Computed values

Experimentally, HfTiO4 (orthorhombic, Pbcn) has an optical gap of 3.42 eV (film, as deposited, indirect allowed transition, XPS Hf:Ti 0.48:0.52, optical absorption). Calculations on HfTiO$_{4}$ (P2$_{1}$/c, monoclinic) with HSE06 yield a computed minimum vertical gap between the valence and conduction bands of 4.71 eV and a computed energy gap including spin-orbit interaction of 4.67 eV.

With Boltzmann equation in PET-MAD, on a structure that the potential relaxed and DFT didn't, with Y's mass set to 114.8, we obtain for Y$_{2}$Ge$_{2}$O$_{7}$ (Fd$\bar{3}$m, cubic) (temperature: 300, mass of: Y, mass: 114.8) an average lattice thermal conductivity at 300 K from the Boltzmann transport equation (machine-learned potential, mass of one element changed) of 7.70 W m-1 K-1, a largest principal value of the MLIP-BTE lattice thermal conductivity tensor at 300 K after mass substitution on one element of 7.70 W m-1 K-1, a phonon thermal conductivity κ$_{ph}$ in the lowest-κ direction at 300 K, from the Boltzmann equation with an ML potential and a modified mass for one element of 7.70 W m-1 K-1, a κ$_{L}$,max/κ$_{L}$,min at 300 K with the mass of one element altered (MLIP, BTE) of 1.00, a MLIP-BTE mean phonon thermal conductivity κ$_{ph}$ at 300 K with no isotopic disorder and the atomic mass of one element replaced of 7.74 W m-1 K-1 and a mean relative phonon linewidth at 300 K (BTE, machine-learning potential, one element's mass changed) of 2.14 %.

With r²SCAN+rVV10, we obtain for CsRb$_{3}$(SeH)$_{2}$I$_{2}$ (R3m, rhombohedral) a compression modulus of 12 GPa.

With r2SCAN, we obtain for MgAs$_{2}$O$_{6}$ (P$\bar{3}$1m, trigonal) a formation enthalpy of -1.77 eV atom⁻¹.

Calculations on Ti$_{4}$Ag$_{9}$C$_{3}$ (P2/m, monoclinic) with PBEsol yield a compression modulus of 135 GPa.

Calculations on MnFeAs$_{2}$ (C2/m, monoclinic) with r2SCAN yield a formation enthalpy of -0.23 eV atom⁻¹.

With r2SCAN, we obtain for LiNi2Si (Fm-3m) a compression modulus of 166 GPa.

Calculations on a (11$\bar{2}$1)-oriented InSnTaO$_{6}$ surface (P321, trigonal) with r2SCAN yield a surface energy of 1.22 J m⁻².

Calculations on Ni2HoSi2 (I4/mmm) with r2SCAN yield a r2SCAN square-wire resistivity ρ (w = 8 nm, T = 300 K) of 19.5 micro-ohm cm.

Calculations on Ba$_{2}$MoO$_{5}$ (P2$_{1}$2$_{1}$2$_{1}$, orthorhombic) with r2SCAN yield a hydrostatic piezoelectric strain constant of 0.0 pC/N, a maximum shear piezoelectric coefficient of 2.9 pC/N and a largest squared coupling factor of the thickness-shear mode of 0.1 %.

With r2SCAN, we obtain for a (210)-oriented ZrTi$_{3}$ surface (Pmmn, orthorhombic) a surface energy of 2.12 J m⁻².

With r2SCAN, we obtain for FeAl$_{2}$Si$_{2}$ (C2/m, monoclinic) a formation enthalpy of -0.06 eV atom⁻¹.

Calculations on a (101)-oriented Fe$_{7}$Ni$_{8}$Ga surface (I4/mmm, tetragonal) with r2SCAN yield a surface energy of 2.34 J m⁻².

Calculations on Mg2ZnSbAs (P3m1) (temperature: 300, bands: hse06, carriers: electrons, doping: 19) with AMSET without the carriers' screening of phonons (r²SCAN's bands fitted to HSE06's, with spin-orbit coupling) yield a μ$_{e}$ (AMSET, 300 K) of 248 cm2/V·s, an AMSET electron mobility along the second-best axis at 300 K of 243 cm2/V·s, a relative contribution of polar optical phonons to electron scattering in the pure crystal at 300 K of 93 %, an inverse electron lifetime due to polar phonons in the impurity-free crystal at 300 K of 33.2 per ps, an AMSET-calculated mobility at 300 K for an electron concentration of 10¹⁹ cm⁻³ of 196 cm2/V·s and an electrical conductivity σ calculated with AMSET for 10¹⁹ cm⁻³ electron doping at 300 K of 315 S/cm.

With r2SCAN, we obtain for HfB$_{2}$O$_{5}$ (I4/mcm, tetragonal) a magnetic moment per atom of 0.00 μB per atom.

Calculations on CaCdZnSb$_{2}$ (P3m1, trigonal) with HSE06 yield a computed band-gap energy of 0.56 eV.

Calculations on Zr$_{2}$MoCo$_{2}$ (Immm, orthorhombic) with r2SCAN yield a shear modulus of 39 GPa and a Young's modulus E of 108 GPa.

With r2SCAN, we obtain for NaLiSb$_{2}$Se$_{4}$ (R$\bar{3}$m, rhombohedral) a computed minimum vertical gap between the valence and conduction bands of 1.04 eV.

Calculations on PtHfO$_{4}$ (P2/m, monoclinic) with r2SCAN yield a compression modulus of 83 GPa.

Calculations on LiVO3 (R3c) with r²SCAN+rVV10 yield a magnetic moment per atom of 0.00 μB per atom.

Calculations on a (11$\bar{2}$0)-oriented Mn$_{3}$Ni$_{2}$Zn surface (P$\bar{3}$m1, trigonal) with r2SCAN yield a work function of 4.46 eV.

With r2SCAN, we obtain for KTaW$_{2}$Si$_{6}$N$_{12}$ (P$\bar{6}$2m, hexagonal) a volume per atom of 12.0 Å³/atom.

Calculations on a (001)-oriented CsNi$_{2}$CoO$_{6}$ surface (Cmcm, orthorhombic) (spin-restricted) with r²SCAN+U (remark: may be polar) yield a surface energy of 1.01 J m⁻².

Experiment gives Mg3N2 (Ia-3) a density of 2.712 g/cm³ (298 K) and a cohesive energy of 442.96 kcal/mol (enthalpy of atomisation at 298.15 K). With r2SCAN, we obtain for Mg$_{3}$N$_{2}$ (R$\bar{3}$c, rhombohedral) a theoretical density of 2.80 g/cm³, a decomposition energy ΔE$_{d}$ (compound minus competing phases) of 56 meV atom⁻¹ and a cohesive energy of 3.81 eV atom⁻¹.

With r2SCAN, we obtain for ScMnFeAl (F$\bar{4}$3m, cubic) a maximum local magnetic moment of 3.73 Bohr magnetons, a J$_{s}$ of 0.59 T, an absolute DOS spin polarization at E$_{F}$ of 83 % and a min(E$_{non}$-FM) − E$_{FM}$ of 6 meV per magnetic atom.

Calculations on Zn$_{3}$N$_{2}$ (Ia$\bar{3}$, cubic) with r2SCAN yield a shear modulus of 66 GPa and a Young's modulus E of 172 GPa.

With r2SCAN, we obtain for ZnGa$_{2}$SiN$_{4}$ (Pmn2$_{1}$, orthorhombic) a magnetic moment per atom of 0.00 μB per atom.

With r2SCAN, we obtain for θ-CuAl2 (I4/mcm) (spin-orbit: if heavy) a line resistivity at 8 nm linewidth and 300 K (square cross-section, r2SCAN with any spin-orbit coupling correction) of 13.6 micro-ohm cm.

In the lab, BaPtGe (P213) shows a volume of 25.59 Å³/atom (diffraction). With r2SCAN, we obtain for BaPtGe (P2$_{1}$3, cubic) a volume per atom of 26.1 Å³/atom.

With r2SCAN, we obtain for RbIn$_{4}$As$_{4}$ (P$\bar{3}$m1, trigonal) a formation enthalpy of -0.39 eV atom⁻¹.

With Boltzmann equation in r²SCAN+U, we obtain for MgVSiO$_{4}$ (Imma, orthorhombic) (temperature: 300) a mean phonon Γ/ω at 300 K (r2SCAN+U BTE) of 0.80 % and a coherence fraction κ$_{C}$/κ$_{L}$ at 300 K (r2SCAN+U, BTE) of 2.00 %.

With r2SCAN, we obtain for a (132)-oriented Sc$_{4}$ZrAu$_{5}$ surface (P4/m, tetragonal) a surface energy of 1.37 J m⁻².